rhombohedral intermetallic Y4Ag2InGa (R-3m), point defect Ga_Y^0 (14-fold site), vs. pure elements, 32 atoms/cell
functional: r2SCAN+SOC
remark: doubtful: it includes the strain energy of another functional's geometry
defect formation energy: 1.10 eV

tetragonal Mg2Cd3S5 (magnesium cadmium sulfide) (I-4m2), (100) face, t_film = 8.2 Å
functional: GGA-PBEsol
surface energy: 0.50 J/m2

tetragonal Cl2F2Fr2Hg (I4/mmm), (100) face, t_film = 9.9 Å
functional: r2SCAN meta-GGA
electron affinity: 2.83 eV

orthorhombic intermetallic Ti2AgCuAl2 (Amm2), point defect Ag_Ti^0 (next to 3 Ag, 5 Al, 4 Cu and 4 Ti), vs. pure elements, 36 atoms/cell
functional: HSE06 hybrid DFT
remark: doubtful: it includes the strain energy of another functional's geometry
defect formation energy: 0.95 eV

FeSi-type RuSi (P213), Ir substituting for Ru, 25% Ir
functional: HSE06 hybrid DFT
computed gap between filled and empty levels: 0.000 eV

D019 SnTi3 (P63/mmc), point defect Ga_Sn, 1/6 substitution
functional: vdW-DF2
substitution energy: -0.25 eV

rhombohedral zinc(II) oxide (R3m)
functional: HSE06 hybrid DFT
computed band gap: 2.46 eV
observed: ZnO (P63mc): band gap 3.37 eV (powder, 10 K, photoluminescence)

Ti3ZnN (Cmcm)
functional: r2SCAN-L
density of states within about 0.4 eV of the Fermi level: 0.705 states/eV per atom

B2 TiRu (Pm-3m)
functional: DFT-LDA
density of states within about 0.4 eV of the Fermi level: 0.313 states/eV per atom

orthorhombic intermetallic Pd8InGa2 (Immm)
functional: PET-OMAD-S (machine-learned potential)
remark: without LO-TO splitting
top optical phonon: 226 cm-1

Ni5As (C2/m), (110) surface, 8.1 Å film
functional: HSE06 hybrid DFT
computed band gap: 0.00 eV

GeSe4Sn, point defect Bi_Sn in a sheet, 1/4 substitution
functional: WC
remark: doubtful: it includes the strain energy of another functional's geometry
substitution energy: 0.75 eV

Ti2InN (P63/mmc), Nb substituting for In, 1 in 8
functional: r2SCAN meta-GGA
substitution energy: 0.72 eV

Ge13C (I-4m2), neutral Ge vacancy (site 5 of 7), 28-atom cell
functional: r2SCAN meta-GGA
density of states within about 0.4 eV of the Fermi level: 0.186 states/eV per atom

tetragonal BeZn3Te4 (beryllium zinc telluride) (I-42m), (100) face, t_film = 6.0 Å
functional: r2SCAN+D3(BJ)
surface energy: 1.02 J/m2

tetragonal SrAuZnSi2 (strontium gold zinc silicide) (I-4m2)
functional: HSE06 hybrid DFT
density of states within about 0.2 eV of the Fermi level: 0.197 states/eV per atom